r²SCAN predicts that TlCrO$_{2}$Cl$_{2}$ (No. 25) has a net spin moment of 0.50 μB per atom. HSE06 predicts that molybdenum incorporated on the indium sublattice (MoIn) in thortveitite-type In$_{2}$Ge$_{2}$O$_{7}$ (No. 12) (sublattice concentration 1/6) has a computed widest band gap in the vicinity of the Fermi level of 2.537 eV, a computed occupied-unoccupied gap of 1.249 eV, a total spin moment per cell of 3 Bohr magnetons and a largest atomic spin magnetic moment of 1.988 Bohr magnetons. In the lab, undoped In2Ge2O7 (C2/m) shows a band gap of 4.43 eV. MS1 gives MgPb$_{2}$S$_{3}$(001) surface (No. 71) (12.2 Å thin film) an ionisation energy of 4.68 eV. HSE06 predicts that Mg$_{5}$Zn$_{7}$Ge$_{6}$O$_{24}$ (No. 1) (remark: doubtful: it includes the strain energy of another functional's geometry) has a ΔH$_{mix}$ relative to Zn$_{2}$GeO$_{4}$ (R-3) and Mg$_{2}$GeO$_{4}$ (R-3) of -2.557 meV atom⁻¹. PBEsol gives GaSnBi (Cm) (remark: doubtful: the k-mesh, or the interpolation on it, may be too coarse) a cell parameter a of 4.859 Å, a b-axis lattice constant of 4.872 Å, a unit cell dimension c of 6.783 Å, a mass density of 8.784 g/cm^3, a mean nearest-neighbour (NN) spacing of 3.077 Å and an average distance from Ga to its 12 nearest neighbors of 3.218 Å. r²SCAN+D3(BJ)-ATM gives the (10-10) surface of CsVI3 (P63/mmc) (13.8 Å film) (remark: not the ground state) an ionisation energy of 3.85 eV. HSE06+D3(BJ) predicts that a neutral selenium vacancy defect (VSe) (site 2 of 2) in AgSe$_{2}$O$_{5}$ (No. 2) (32 atoms per supercell) has a total spin moment per cell of 0.000 Bohr magnetons and a largest atomic spin magnetic moment of 0.567 Bohr magnetons. r²SCAN gives Pd$_{2}$PtAl (No. 123) a transverse acoustic velocity v$_{T}$ in polycrystalline form of 2.330 km s⁻¹ and a Debye characteristic temperature from elastic data of 319.2 K. OFR2 gives ScAg$_{8}$ (No. 139) a mean density of states in a window of roughly ±0.4 eV centred on E$_{F}$ of 0.486 states/eV per atom. r²SCAN gives lithium incorporated on the germanium sublattice (LiGe) in Y$_{5}$Ge$_{3}$ (No. 193) (16.7% Li substitution) a mean density of states in a window of roughly ±0.4 eV centred on E$_{F}$ of 0.725 states/eV per atom. r²SCAN predicts that bromine incorporated on the selenium sublattice (BrSe) (site 2 of 3) in BaSe$_{3}$ (No. 18) (sublattice concentration 1/24) has a cell parameter a of 8.719 Å, a b-axis lattice constant of 10.80 Å, a unit cell dimension c of 5.304 Å, an average distance from the impurity site to its closest neighbour of 3.203 Å and a volume change per atom of 0.879 %. PBEsol predicts that cobalt incorporated on the aluminum sublattice (CoAl) (6-fold site) in Pt$_{2}$Al$_{3}$ (No. 164) (sublattice concentration 1/18) has a mean density of states in a window of roughly ±0.4 eV centred on E$_{F}$ of 0.323 states/eV per atom, a spin polarization around the Fermi energy of -28.91 %, a total spin moment per cell of 2.173 Bohr magnetons and a largest atomic spin magnetic moment of 1.791 Bohr magnetons. HSE03 gives a film, in (10-10) orientation, of MgIn$_{2}$As$_{2}$ (about 10 Å thick, orientation given in the ordered crystal's axes, with aluminum in place of the outermost indium) a WF of 4.84 eV. r²SCAN gives alpha-Fe$_{2}$O$_{3}$ (No. 167) a net spin moment of 2.00 μB per atom. When it is measured, the saturation moment per atom is 0.002 μB (α (hematite), in a saturating field, along perpendicular to [111], weak ferromagnetic moment of canted antiferromagnet). PBEsol predicts that NaLiSeO$_{4}$ (No. 82) has an electron effective mass m* of 0.68 mₑ. r²SCAN gives nitrogen incorporated on the oxygen sublattice (NO) (1-fold site) in a sheet of ZrW$_{2}$O$_{8}$ (sublattice concentration 1/24) an ionisation energy of 8.08 eV. r²SCAN predicts that La$_{2}$HFCl$_{4}$ (No. 12) (remark: doubtful: it includes the strain energy of another functional's geometry) has a ΔH$_{mix}$ relative to LaHCl$_{2}$ (P63/mmc) and LaFCl$_{2}$ (P63/mmc) of 2.210 meV atom⁻¹. PBEsol predicts that the (100) surface of EuCo2P2 (I4/mmm) (7.6 Å film) has a WF of 4.01 eV. GAM predicts that SrPdIn(10-10) surface (No. 189) (13.0 Å thin film) (remark: doubtful: it includes the strain energy of another functional's geometry) has a surface energy of 0.61 J m⁻². PBEsol gives YSc$_{8}$ (No. 139) a second-order elastic constant C$_{33}$ of 71.36 GPa, a second-order elastic constant C$_{44}$ of 36.74 GPa, a Poisson's ratio (Hill) of 0.295, an aggregate compressional wave velocity V$_{P}$ of 5.016 km s⁻¹, a transverse acoustic velocity v$_{T}$ in polycrystalline form of 2.704 km s⁻¹ and a Debye characteristic temperature from elastic data of 310.1 K. MACE-MPA-0 (machine-learned potential) predicts that a neutral phosphorus antisite on the gallium site (PGa) in Ga$_{2}$Al$_{3}$P$_{3}$Sb$_{2}$ (No. 44) (30-atom supercell, referenced to the pure elements) has an E$_{f}$ of 2.04 eV. PET-OMat-S (machine-learned potential) predicts that a neutral C interstitial in BaFe2Al9 (P6/mmm) (24-atom cell, from the pure elements) has an E$_{f}$ of 2.17 eV. HSE06 gives a neutral aluminum vacancy defect (VAl) (next to 8 Cu and 4 Ni) in NiCu$_{5}$Al$_{2}$ (No. 123) (32-atom supercell, referenced to the pure elements) (remark: doubtful: it includes the strain energy of another functional's geometry) an E$_{f}$ of 2.59 eV. HSE06 predicts that gallium incorporated on the indium sublattice (GaIn) in Hf$_{5}$In$_{2}$ (No. 2) (sublattice concentration 1/8) has a mean density of states in a window of roughly ±0.4 eV centred on E$_{F}$ of 0.689 states/eV per atom. vdW-DF3-opt2 predicts that the (010) surface of Au4CuGa (Cmmm) (10.9 Å film) has a WF of 5.20 eV. r²SCAN gives Ti$_{2}$VMoC$_{4}$(11-20) surface (No. 160) (7.5 Å thin film) a mean density of states in a window of roughly ±0.2 eV centred on E$_{F}$ of 0.391 states/eV per atom. r²SCAN predicts that the (010) surface of Ba2AuSe (Pmmn) (13.1 Å film) has a surface energy of 0.37 J m⁻². r²SCAN-L gives MgP$_{2}$H$_{10}$O$_{10}$ (No. 2) a computed widest band gap in the vicinity of the Fermi level of 5.764 eV and a computed occupied-unoccupied gap of 5.764 eV. MS2 gives cadmium incorporated on the germanium sublattice (CdGe) (next to 6 Pd and 3 Ti) in TiPdGe (No. 189) (sublattice concentration 1/9) (remark: doubtful: the average over energy may be far from the value at the Fermi level itself, and can even change the other way) a mean density of states in a window of roughly ±0.4 eV centred on E$_{F}$ of 0.639 states/eV per atom. vdW-DF3-opt2 gives ZrTiTe$_{3}$(010) surface (No. 11) (5.7 Å thin film) a mean density of states in a window of roughly ±0.2 eV centred on E$_{F}$ of 0.641 states/eV per atom. r²SCANh gives RbUO3 (Pm-3m) a computed occupied-unoccupied gap of 2.605 eV and a largest atomic spin magnetic moment of 0.892 Bohr magnetons. In the lab, it shows an ordered moment of 0.2 μB (for U, roughly, at a low temperature, by neutron diffraction, on a powder). r²SCAN+rVV10 predicts that PbO (No. 87) has a cell parameter a of 10.19 Å and a unit cell dimension c of 3.454 Å.